Simulation summary

* ZnBeS2 in P3m1, trigonal, (0001) biaxial strain, ε = +1.5%: PBEsol V/N 17.0 Å3/atom
* LiPN2 in I-42d, +1% uniaxial strain along [100]: r2SCAN V/N 9.3 Å3/atom [experiment: unstrained LiPN2 (I-42d): volume = 9.31 Å³/atom (diffraction)]